Benchmark for C6H12N2S4 (C2/m)

Volume: calculated: r²SCAN+rVV10 10.79 Å³/atom | lab: 11.78 Å³/atom (298 K, diffraction)